Rb2Na2HgAs2 (R-3m)
functional: LDA
me*: 0.23 mₑ

GaAl3P2AsSb (Pmm2)
functional: PET-MAD-S 1.6+D3(BJ) (machine-learned potential)
VRH shear modulus G: 39.06 GPa
aggregate Young's modulus Y (VRH): 98.55 GPa
Γ-point frequency of the computational cell's topmost phonon branch: 406.6 cm⁻¹
energy relative to the composition-weighted average of Ga4P2AsSb and Al4P2AsSb in their Pmm2 forms: 11.86 meV/atom
Poisson's ratio (Voigt–Reuss–Hill average): 0.262
Vickers hardness HV from an empirical formula: 5.898 GPa

Ga2Al2Ba (I4/mmm)
functional: PBEsol
ρ × λ parallel to the c axis: 39.59 10⁻¹⁶ Ω m²

MgPd4Zn2Ga (P4/mmm)
functional: r2SCAN+SOC
mean atomic volume: 14.4 Å3/atom

Cr3NbC4 (Pm-3m)
functional: PBEsol
electronic DOS in a window of about ±0.4 eV centered on the Fermi energy: 0.868 states/eV per atom
spin polarization around the Fermi energy: 42.23 %
VRH shear modulus G: 145.6 GPa
aggregate Young's modulus Y (VRH): 365.8 GPa
Γ-point frequency of the computational cell's topmost phonon branch: 742.4 cm⁻¹
maximum spin magnetic moment on a single atom: 1.236 μB

AlB2N3 (P3m1), under 2.5 GPa pressure
functional: r2SCAN
lowest optical phonon frequency at Γ (imaginary shown as negative): 246.8 cm⁻¹
average κL at 300 K: 118.6 W m⁻¹ K⁻¹
lattice thermal conductivity κ⊥ (normal to c) at 300 K: 131.7 W m⁻¹ K⁻¹
lattice thermal conductivity (κxx + κyy + κzz)/3 at 300 K with one isotope per element: 126.9 W m⁻¹ K⁻¹

Zn3Mg2S4Te (R3m), under biaxial strain of +1.5% in the (0001) plane
functional: r2SCAN
lowest optical phonon frequency at Γ (imaginary shown as negative): 32.12 cm⁻¹

PbSn4GeSi2 (Cm), (001) in-plane biaxial strain of +3%, no out-of-plane cell relaxation
functional: PBEsol
remark: without LO-TO splitting
maximum zone-center phonon frequency (no LO-TO splitting): 325 cm⁻¹

ZnHg2MgS4 (R3m)
functional: HISS
remark: without LO-TO splitting
maximum zone-center phonon frequency (no LO-TO splitting): 383 cm⁻¹

YLuOs4Si4 (Cmmm)
functional: PET-OMAD-S (machine-learned potential)
VRH shear modulus G: 75.64 GPa
aggregate Young's modulus Y (VRH): 196.9 GPa
Γ-point frequency of the computational cell's topmost phonon branch: 446.8 cm⁻¹
energy relative to the composition-weighted average of YOs2Si2 and LuOs2Si2 in their I4/mmm forms: -0.218 meV/atom
Poisson's ratio (Voigt–Reuss–Hill average): 0.301
speed of sound (longitudinal, polycrystalline): 4.783 km s⁻¹

B3 beryllium selenide, (111) in-plane biaxial strain of +2.4%, no out-of-plane cell relaxation
functional: HSE06
calculated band-gap energy: 3.50 eV
measured: unstrained BeSe (F-43m): band gap = 4.2 eV

AuV2 (C2/m), -2.4% strain along [001], no Poisson relaxation
functional: r2SCAN
electronic DOS in a window of about ±0.2 eV centered on the Fermi energy: 0.939 states/eV per atom
strain energy per atom: 6.421 meV/atom
axial stress under uniaxial loading (tensile positive): -6.010 GPa

chalcopyrite magnesium silicon phosphide, -2.25% uniaxial strain parallel to [001]
functional: r2SCAN
lattice parameter a: 5.760 Å
length of lattice vector c: 9.955 Å
mass density: 2.299 g cm⁻³
mean nearest-neighbour distance: 2.320 Å
minimum first-shell distance around P: 2.245 Å
maximum first-shell P–neighbour separation r_max: 2.245 Å
measured: unstrained MgSiP2 (I-42d): a = 5.721 Å; unstrained MgSiP2 (chalcopyrite, I-42d): density = 2.296 g/cm³ (X-ray)

ScNa2Cl5 (P4/mmm)
functional: SCAN+rVV10
remark: doubtful
direction-averaged hole mass mh (harmonic mean): 1.330 mₑ

yttrium orthoaluminate (P6_3cm)
functional: r2SCAN+D3(BJ)-ATM
mean electronic dielectric constant ε∞: 3.537
polarization-averaged long-wavelength refractive index: 1.881
birefringence Δn (ne − no): -0.043
measured: YAlO3 (Pnma): size of the birefringence = 0.017 (single crystal, at 589 nm); YAlO3 (orthorhombic distorted perovskite (Pbnm), Pnma): electronic permittivity = 3.625 (single crystal, along b, 300 K, spectroscopic ellipsometry); YAlO3 (perovskite): refractive index = 1.94 (emission peak 347 nm)

ZnYCa (Cm)
functional: HISS+SOC
mean atomic volume: 29.0 Å3/atom

Cd4S3Te (Cm)
functional: PBEsol
calculated band-gap energy: 0.35 eV

AgPt2Mg3 (P4/mmm)
functional: PBEsol
lowest optical phonon frequency at Γ (imaginary shown as negative): 69.06 cm⁻¹
e-ph resistivity at 300 K (I ∥ ab): 4.667 μΩ cm
300 K lattice-scattering resistivity along c: 3.459 μΩ cm
electron-phonon mass enhancement parameter λ: 0.167
300 K electron mean free path: 32.59 nm

CuGeBiTe (R3m)
functional: HSE06
lowest optical phonon frequency at Γ (imaginary shown as negative): 35.91 cm⁻¹

Ga3InP4 (P3m1), under biaxial strain of -3.6% in the (10-10) plane
functional: r2SCAN
remark: without LO-TO splitting
maximum zone-center phonon frequency (no LO-TO splitting): 413 cm⁻¹

H5NCl2 (Imm2), under 4 GPa pressure
functional: HSE06+D3
lowest optical phonon frequency at Γ (imaginary shown as negative): 124.0 cm⁻¹

Sb4Se4BrCl3 (P3m1), -2.4% uniaxial strain parallel to [1-100]
functional: r2SCAN+D3(BJ)
strain energy per atom: 2.388 meV/atom
axial stress under uniaxial loading (tensile positive): -1.063 GPa

In2AuPd (P4/mmm), under 10 GPa pressure
functional: SevenNet-l3i5 (machine-learned potential)
remark: doubtful: it relaxed to a cell whose proportions differ from the given one's by over 8%
mean atomic volume: 17.9 Å3/atom

Zr4CuAg (P4/mmm)
functional: PBEsol
ab-plane ρ × λ: 15.26 10⁻¹⁶ Ω m²
ρ × λ parallel to the c axis: 22.79 10⁻¹⁶ Ω m²
Poisson's ratio (Voigt–Reuss–Hill average): 0.333
speed of sound (longitudinal, polycrystalline): 4.786 km s⁻¹
S-wave velocity of the polycrystalline material: 2.392 km s⁻¹
elastic Debye temperature θD: 296.2 K

PtSrGe3 (I4mm), cell parameters taken from SrNiGe3
functional: r2SCAN
lowest optical phonon frequency at Γ (imaginary shown as negative): 99.68 cm⁻¹

GaLiF4 (Cmmm)
functional: LDA
calculated band-gap energy: 5.37 eV

NiPtCo2Cu2 (P4/mmm)
functional: PET-OMat-S (machine-learned potential)
remark: without LO-TO splitting
maximum zone-center phonon frequency (no LO-TO splitting): 266 cm⁻¹

Ga2TeS (C2/m)
functional: rVV10
remark: doubtful: the gap is so narrow that the bands may be inverted
direction-averaged hole mass mh (harmonic mean): 0.126 mₑ

SnInAlSrO6 (R3), under biaxial strain of +2% in the (11-20) plane
functional: r2SCAN
remark: without LO-TO splitting
maximum zone-center phonon frequency (no LO-TO splitting): 589 cm⁻¹

niobium indium carbide (R-3m)
functional: LDA
mean atomic volume: 15.3 Å3/atom

ZnCdMg2Te4 (Pmm2)
functional: HSE06
Γ-point frequency of the computational cell's topmost phonon branch: 263.9 cm⁻¹
energy relative to the composition-weighted average of Cd3ZnTe4 and Mg3ZnTe4 in their Pmm2 forms: 1.348 meV/atom

PdK2H6 (Fm-3m)
functional: RPA@r2SCAN
E_form: -0.22 eV per atom